Crystal	Space group	System	Method	Remark	Electron affinity [eV]	expt.
GaAlP2	Pmc21	(010) surface, 20.2 Å film	r2SCAN meta-GGA	-	4.05	-
SnSiO4	P-421m	(001) surface, 11.9 Å film	r²SCAN+D3(BJ)-ATM	-	4.87	-
rock-salt gallium nitride	No. 225	(001) surface, 12.8 Å thick	WC	-	4.71	GaN (wurtzite, P63mc): electron affinity = 4.1 eV (298 K)
strontium lanthanum gallate (SrLaGaO₄)	No. 107	(100) surface, 7.7 Å thick	LAK	-	1.47	-
InAlPAs	No. 9	(010) surface, 8.2 Å thick	HSE06@PBE	-	3.75	-
gold chromium sulfide AuCrS₂	No. 166	(11-20) surface, 7.1 Å thick	HSE06 hybrid DFT	-	4.68	-
ordered Mg₀.₅Zn₀.₅O	No. 166	(10-10) surface, 4.4 Å thick	DFT-LDA	-	3.66	-
ordered Ga₀.₅Al₀.₅Te	No. 156	two-dimensional crystal, 3L	PBE+D3(BJ)	doubtful	3.96	-
cuprite copper(I) oxide	-	(111) surface, 9.8 Å thick	PBEsol+U	-	4.30	Cu2O (cuprite, Pn-3m): electron affinity = 3.3 eV (approximate)
ordered InI₀.₅Cl₀.₅	-	two-dimensional crystal	HSE06 hybrid DFT	-	2.54	-
2H-tungsten disulfide	No. 194	two-dimensional crystal, 1 ML	r2SCAN meta-GGA	-	3.95	WS2 (R3m): electron affinity = 3.62 eV (film, 1 layer, inverse photoemission with UPS)
zinc selenide (ZnSe)	-	(110) surface, 6.0 Å thick	HSE06 hybrid DFT	-	3.39	electron affinity = 4.12 eV ((110) face, photoemission ionisation energy minus band gap)
Pb₃HgSeTe₃	No. 38	(010) surface, 6.1 Å thick	DFT (PBEsol)	-	3.94	-
half-Heusler TiPtGe	-	(110) surface, 8.3 Å thick	DFT (PBE)	-	3.98	-
3R-molybdenum disulphide	No. 160	two-dimensional crystal, 3L	DFT-LDA	doubtful	4.41	MoS2 (P63/mmc): electron affinity = 4 eV
SnGeSb₄Se₈	-	two-dimensional crystal	DFT-LDA	doubtful	5.47	-
zirconium dioxide (ZrO₂)	No. 29	(100) surface, 10.6 Å thick	DFT (PBEsol)	-	3.45	ZrO2 (phase not stated): electron affinity = 2.5 eV
NbSe₂Br₂	-	two-dimensional crystal	DFT (PBEsol)	-	4.17	-
lead calcium oxide PbCaO₂	No. 51	(100) surface, 7.4 Å thick	LAK	-	1.54	-
GeBiSbTe₄	No. 160	two-dimensional crystal, 1 ML	rev-vdW-DF2	-	4.32	-
CaH₂O₂	-	F_O defect in a sheet, 12.5% F doping	WC	-	1.08	-
In₂NP	No. 160	(11-20) surface, 3.8 Å thick	DFT (PBEsol)	-	3.96	-
beta-Ga2O3	C2/m	(100) surface, 17.9 Å film	DFT (PBEsol)	-	4.87	electron affinity = 4 eV (single crystal, (100) face, photoemission spectroscopy)
Nb₂SeS₃Br₄	No. 8	two-dimensional crystal, 3L	PBE+D3(BJ)	-	4.24	-